Within PBE, niobium arsenide (NbAs) in No. 109 is found to have a volume of 17.7 Å³/atom. In experiments on it, the volume is 17.39 Å³/atom (diffraction).

Within PET-OMat-S (machine-learned potential), Si₃GeSn₂ in No. 44 (-1% uniaxial strain along [010]) is found to have a volume of 25.6 Å³/atom.

CoNiAu2Sn4 in P2/m (+3% biaxial strain in the (100) plane) was studied in r2SCAN, where its density of states within about 0.2 eV of the Fermi level equals 0.486 states/eV per atom, its energy relative to the unstrained cell equals 19.55 meV/atom and its mean in-plane stress, positive in tension equals 5.289 GPa.

Sn3GeSi2N8 in Imm2 (-2.4% biaxial strain in the (010) plane) was studied in PBEsol, where its hole mass (harmonic mean over directions) equals 0.796 m_e, its energy relative to the unstrained cell equals 19.98 meV/atom and its mean in-plane stress, positive in tension equals -12.11 GPa.

Within PET-OMAD-S (machine-learned potential), RhIrO₄ in No. 65 (at 4 GPa) is found to have a volume of 10.2 Å³/atom.

Within HSE06@PBE, PbMg₃S₂Se₂ in No. 35 (on the lattice of CdMg3S2Se2) is found to have a calculated band gap of 1.57 eV.

ScCu₃In₂O₆ in No. 12 (+0.8% biaxial strain in the (001) plane) was studied in PET-OMat-S (machine-learned potential), where its energy relative to the unstrained cell equals 0.976 meV/atom and its mean in-plane stress, positive in tension equals 1.390 GPa.

hafnium tetrachloride (HfCl₄) in No. 13 (+2% uniaxial strain along [100], other dimensions held) was studied in PBE+D3(BJ), where its lowest optical phonon at the zone centre (negative if imaginary) equals 34.04 cm⁻¹, its mean electronic relative permittivity equals 3.176 and its long-wavelength refractive index (mean over directions) equals 1.782.

InGaAlP₃ in No. 156 (+2% biaxial strain in the (0001) plane) was studied in PET-OMAD-S+D3(BJ) (machine-learned potential), where its volume equals 22.0 Å³/atom.

Within PBE, a nanosheet of WMoTe₄ (+1.2% biaxial strain in its plane) is found to have an electron affinity of 3.89 eV.

CoPdNi₂Ge₄ in No. 6 (-3.6% biaxial strain in the (001) plane) was studied in PET-OMat-S (machine-learned potential), where its volume equals 13.9 Å³/atom.

Within PBEsol, Ge₃Si in No. 186 (-2.4% biaxial strain in the (0001) plane) is found to have a lowest optical phonon at the zone centre (negative if imaginary) of 49.07 cm⁻¹.